At the DFT-r2SCAN level, Co6PdPt in P63/mmc, hexagonal shows a largest atomic moment of 2.08 μB, a magnetisation of 1.47 T, a size of the spin polarisation at Fermi level of 56 % and a lead of parallel spins over the best other order of 154 meV per magnetic atom. At the DFT-r2SCAN level, LaOTe2V in C2/m, monoclinic (remark: the magnetic order is undecided) shows a largest atomic moment of 2.19 μB, a magnetisation of 0.22 T, a size of the spin polarisation at Fermi level of 79 % and a lead of parallel spins over the best other order of 2 meV per magnetic atom. At the DFT-r2SCAN level, Ir3Np2Sn in P63/mmc, hexagonal shows a largest atomic moment of 3.51 μB, a magnetisation of 0.00 T, a size of the spin polarisation at Fermi level of 0.0 % and a lead of parallel spins over the best other order of -22 meV per magnetic atom. According to DFT-r2SCAN, Ti5Al2 in Cmmm has a largest atomic moment of 0.82 μB, a magnetisation of 0.00 T, a size of the spin polarisation at Fermi level of 0.0 % and a lead of parallel spins over the best other order of -3 meV per magnetic atom. At the DFT-r2SCAN level, Ti2Co4SnSi in R-3m shows a largest atomic moment of 1.21 μB, a magnetisation of 0.46 T, a size of the spin polarisation at Fermi level of 100 % and a lead of parallel spins over the best other order of 78 meV per magnetic atom. At the DFT-r2SCAN level, CuGaLa2O6 in C2/m, monoclinic shows a largest atomic moment of 0.99 μB, a magnetisation of 0.00 T and a lead of parallel spins over the best other order of -50 meV per magnetic atom. According to DFT-PBE, AsClCo2O4 in P21/m, monoclinic has a largest atomic moment of 2.41 μB, a magnetisation of 0.00 T and a lead of parallel spins over the best other order of -31 meV per magnetic atom. According to r²SCAN+U, CrF4V in C2/m, monoclinic has a largest atomic moment of 3.12 μB, a magnetisation of 0.00 T and a lead of parallel spins over the best other order of -1 meV per magnetic atom. At the DFT-r2SCAN level, Mn2Na3Sn2 in P6/mmm, hexagonal shows a largest atomic moment of 4.34 μB, a magnetisation of 0.38 T, a size of the spin polarisation at Fermi level of 98 % and a lead of parallel spins over the best other order of 5 meV per magnetic atom. At the DFT-r2SCAN level, BFe5 in Cmcm, orthorhombic shows a largest atomic moment of 2.74 μB, a magnetisation of 2.28 T, a size of the spin polarisation at Fermi level of 31 % and a lead of parallel spins over the best other order of 143 meV per magnetic atom. According to DFT-r2SCAN, MgNbCo2 in Fm-3m has a largest atomic moment of 1.40 μB, a magnetisation of 0.00 T, a size of the spin polarisation at Fermi level of 0.0 % and a lead of parallel spins over the best other order of -71 meV per magnetic atom. According to r²SCAN+U, Fe3VO4(OH)4 in Cm has a largest atomic moment of 3.95 μB, a magnetisation of 0.00 T and a lead of parallel spins over the best other order of -48 meV per magnetic atom. According to r²SCAN+rVV10, Ni2SeBr2 in P-3m1 has a largest atomic moment of 1.34 μB, a magnetisation of 0.00 T and a lead of parallel spins over the best other order of -233 meV per magnetic atom. At the DFT-PBE level, Br3Fe in P1, triclinic shows a largest atomic moment of 3.55 μB, a magnetisation of 0.18 T and a lead of parallel spins over the best other order of -166 meV per magnetic atom. Experiment gives Br3Fe (R-3) an ordered moment of 4.9 μB (single crystal, for Fe, 4.8 K, single-crystal neutron diffraction). At the DFT-r2SCAN level, C3GaGd3 in Pmma, orthorhombic shows a largest atomic moment of 6.94 μB, a magnetisation of 0.00 T, a size of the spin polarisation at Fermi level of 0.0 % and a lead of parallel spins over the best other order of -6 meV per magnetic atom. At the r²SCAN+U level, FeLiO4Ti in Cm, monoclinic (remark: the magnetic order is undecided) shows a largest atomic moment of 3.96 μB, a magnetisation of 0.40 T and a lead of parallel spins over the best other order of -76.1 meV per magnetic atom. As measured, FeLiO4Ti (spinel, Fd-3m) has a saturation moment per atom of 0.011 μB (not the sample quenched from 1000 C). At the r²SCAN+U level, CaF6Fe in C2, monoclinic (remark: the magnetic order is undecided) shows a largest atomic moment of 3.28 μB, a magnetisation of 0.42 T and a lead of parallel spins over the best other order of 1 meV per magnetic atom. According to DFT-r2SCAN, K9Pb in R-3, rhombohedral has a largest atomic moment of 0.30 μB, a magnetisation of 0.02 T, a size of the spin polarisation at Fermi level of 1 % and a lead of parallel spins over the best other order of 66 meV per magnetic atom. At the DFT-r2SCAN level, O6ReSr2V in Fm-3m, cubic shows a largest atomic moment of 1.13 μB, a magnetisation of 0.00 T and a size of the spin polarisation at Fermi level of 0.0 %. At the DFT-r2SCAN level, Ge2Mn4Tm in Cmmm, orthorhombic (remark: 4f moments left out) shows a largest atomic moment of 3.72 μB, a magnetisation of 0.00 T and a size of the spin polarisation at Fermi level of 0.0 %. At the DFT-PBE level, AuF7Ir in C2/c, monoclinic shows a largest atomic moment of 0.83 μB, a magnetisation of 0.00 T, a size of the spin polarisation at Fermi level of 0.0 % and a lead of parallel spins over the best other order of -4 meV per magnetic atom. According to r²SCAN+U, CrO in P42/mmc, tetragonal has a largest atomic moment of 2.87 μB, a magnetisation of 0.00 T and a lead of parallel spins over the best other order of -275 meV per magnetic atom. At the DFT-PBEsol level, As2FeV3 in P-4m2, tetragonal (remark: the magnetic order is undecided) shows a largest atomic moment of 0.32 μB, a magnetisation of 0.08 T, a size of the spin polarisation at Fermi level of 2 % and a lead of parallel spins over the best other order of 2 meV per magnetic atom. According to DFT-r2SCAN, Bi4Co3O12Tc in Pmm2, orthorhombic (remark: the magnetic order is undecided) has a largest atomic moment of 2.62 μB and a magnetisation of 0.17 T. At the DFT-r2SCAN level, Sn3Ti3V2 in P63/mcm, hexagonal shows a largest atomic moment of 1.74 μB, a magnetisation of 0.00 T, a size of the spin polarisation at Fermi level of 0.0 % and a lead of parallel spins over the best other order of -187 meV per magnetic atom. At the r²SCAN+rVV10 level, KGd2CuSe4 in Cmcm shows a largest atomic moment of 6.98 μB, a magnetisation of 0.00 T and a lead of parallel spins over the best other order of -4 meV per magnetic atom. According to r²SCAN+rVV10, F6IrRu in R-3, rhombohedral has a largest atomic moment of 0.62 μB, a magnetisation of 0.12 T and a lead of parallel spins over the best other order of 0.2 meV per magnetic atom. At the r²SCAN+U level, Li4Mo5O10 in C2, monoclinic shows a largest atomic moment of 1.69 μB, a magnetisation of 0.11 T and a lead of parallel spins over the best other order of -154 meV per magnetic atom. According to r²SCAN+U, FeO3Ti in P42/nmc, tetragonal has a largest atomic moment of 3.55 μB, a magnetisation of 0.00 T and a lead of parallel spins over the best other order of -16 meV per magnetic atom. Measurements on FeO3Ti (ilmenite, R-3) find an ordered moment of 4 μB (for Fe). According to DFT-PBE, CrPSSe2 in Fdd2, orthorhombic has a largest atomic moment of 2.73 μB, a magnetisation of 0.31 T and a lead of parallel spins over the best other order of 27 meV per magnetic atom. At the r²SCAN+U level, LaCu3Cr4O12 in Im-3 shows a largest atomic moment of 2.24 μB, a magnetisation of 0.00 T and a lead of parallel spins over the best other order of -111 meV per magnetic atom. When it is measured, the ordered moment is 1.6 μB (for Cr, 5 K, neutron powder diffraction). At the r²SCAN+U level, Li2GaMoO4 in Cc shows a largest atomic moment of 1.62 μB, a magnetisation of 0.00 T and a lead of parallel spins over the best other order of -445 meV per magnetic atom.